Simulation summary

Compound	Symmetry	System	Theory	Remark	Result	experiment
ScAuF4	P4/mmm	-	hybrid DFT (HSE06)	-	calculated band gap 2.68 eV	-
BaRh2Sn2	No. 139	-	DFT (PBEsol)	-	bulk modulus 73 GPa	-
D022 VPd3	-	(001) biaxial strain, ε = +1%	AM05+SOC	-	magnetic moment 0.11 μB per atom	-
Sn2SiGe3	No. 8	-	DFT (PBEsol)	-	bulk modulus 60 GPa	-
Tl3InP2Sb2	C2	-	DFT (r2SCAN)	-	formation energy 0.03 eV per atom	-
BaAs2InS4	No. 23	-	PET-OMat-S (machine-learned potential)	without LO-TO splitting	highest zone-center phonon 270 cm⁻¹	-
In3GaN2SbAs	No. 8	-	BEEF-vdW	-	calculated band gap 0.00 eV	-
ordered Cd0.5Hg0.5O	No. 59	-	optB88-vdW	-	volume 14.2 Å³ per atom	Cd0.5Hg0.5O (C2/m): volume 15.04 Å³/atom (diffraction)
Ga4AlBN6	No. 146	-	hybrid DFT (HSE06)	without LO-TO splitting	highest zone-center phonon 811 cm⁻¹	-
Ta6Zn2AlIn3	No. 107	-	DFT (PBEsol)	without LO-TO splitting	highest zone-center phonon 268 cm⁻¹	-
YLu2F3Br6	No. 12	ε = +1% along [001], all other strain components zero	PET-OMAD-S+D3(BJ) (machine-learned potential)	without LO-TO splitting	highest zone-center phonon 475 cm⁻¹	-
NbCu	No. 10	-	LDA (VWN)	-	density of states within about 0.2 eV of the Fermi level 0.877 states/eV per atom	-
Rb2HOBr	P21/m	-	r²SCAN+D3(BJ)-ATM	-	static dielectric constant 5.6	-
Hg3ZnSeS2Te	Cm	-	DFT (PBEsol)	-	formation energy -0.28 eV per atom	-
Au4CuAl	Cmmm	-	hybrid DFT (HSE06)	doubtful: it includes the strain energy of another functional's geometry	formation energy -0.22 eV per atom	-
Hf3InN4	No. 221	-	DFT (LDA)	-	formation energy -1.71 eV per atom	-
CuAl3P2Se2	No. 115	-	DFT (PBEsol)	-	hole mass (harmonic mean over directions) 0.509 m_e; shear modulus (Hill average) 35.75 GPa; Young's modulus (Hill average) 93.37 GPa; elastic constant C11 139.1 GPa; elastic constant C12 39.59 GPa	-
Ti2MoAl2	C2/m	-	DFT (r2SCAN)	-	phonon-limited resistivity at 300 K 49.0 μΩ cm	-
PbSnSSe	R-3m	-1% biaxial strain in the (0001) plane	DFT (PBEsol)	-	lowest optical phonon at the zone centre (negative if imaginary) 40.82 cm⁻¹	-
KBC	P63/mmc	-	DFT (PBEsol)	doubtful: the gap is so narrow that the bands may be crossed or inverted	calculated band gap 0.03 eV	-
SrCaAg2Au2Si4	C222	on the lattice of SrCaAg2Cu2Si4	DFT (PBEsol)	-	lowest optical phonon at the zone centre (negative if imaginary) 73.22 cm⁻¹	-
InAl3P2Sb2	No. 160	(0001) biaxial strain, ε = +0.5%	PET-OMat-S (machine-learned potential)	-	volume 26.9 Å³ per atom	-
RhZnCu4	No. 216	-	MS-B86bl	-	volume 12.4 Å³ per atom	-
Sn3Ge3S3TeSe2	No. 8	-	DFT (r2SCAN)	-	formation energy -0.26 eV per atom	-